Calculated properties

r²SCAN gives hexagonal SnRhCe in P-62m (remark: the magnetic order is undecided) a magnetic moment per atom of 0.00 Bohr magnetons per atom. r²SCAN gives rhombohedral IrRh in R-3m a density ρ of 17.56 g/cc, an energy above the convex hull of competing phases of 2 meV atom⁻¹, an atomisation energy per atom of 6.31 eV per atom and a D(EF) of 1.06 per eV per atom. PBEsol gives CuPaCl6 in R-3 an E_form of -1.51 eV per atom. r²SCAN gives KNa2BiF6 in R3 a density ρ of 4.28 g/cc, an energy above the convex hull of competing phases of 23 meV atom⁻¹ and an atomisation energy per atom of 3.89 eV per atom. r²SCAN predicts that monoclinic Ir₂Tc in P2/m has a magnetic moment per atom of 0.00 Bohr magnetons per atom. r2SCAN+U gives rhombohedral NiF₂ in R-3m (remark: the magnetic order is undecided) a magnetic moment per atom of 0.67 Bohr magnetons per atom. HSE06 predicts that RbVCl3F3 in R3m has a computed direct gap Eg^dir of 2.49 eV. rev-vdW-DF2 gives rhombohedral HgSbF₃ in R3m a magnetic moment per atom of 0.00 Bohr magnetons per atom. r2SCAN+rVV10 predicts that monoclinic IrSi₃As₃ in Cm has an atomic volume of 18.4 Å^3/atom. HSE06 predicts that marcasite-type RuTe₂ has a computed band gap of 1.09 eV. In experiments on RuTe2 (phase not stated), the band gap is 0.25 eV (thermal gap). r2SCAN+rVV10 predicts that vacancy-ordered double perovskite PtCs₂Cl₆ in Fm-3m has an atomic volume of 28.9 Å^3/atom. In the lab, it shows a volume of 29.41 Å³/atom (diffraction). r²SCAN gives LuPtPb in F-43m an atomic volume of 24.2 Å^3/atom.